PET-OMat-S (machine-learned potential) gives Mn2HgTe3 (space group Imm2) (remark: not the ground state) a lowest optical phonon frequency at Γ (imaginary shown as negative) of 28.75 cm-1.

PET-OMat-S+D3(BJ) (machine-learned potential) predicts that Pb3ZrTi2O9 (space group Pmm2) (-4.5% biaxial strain in the (010) plane, other dimensions held) has an E(ε) − E(0) of 46.30 meV/atom and an avg. in-plane stress (+ = tension) of -14.07 GPa.

r2SCAN meta-GGA predicts that Sr2InTaO6 (space group P2_1/c) has a calculated Eg of 4.74 eV. Experimentally, Sr2InTaO6 (P21/c) has a band gap of 3.84 eV (powder, diffuse reflectance).

DFT (PBEsol) gives Fe2Co3Ni3 (space group R-3m) (remark: doubtful: it includes the strain energy of another functional's geometry) an enthalpy of formation of 0.10 eV/atom.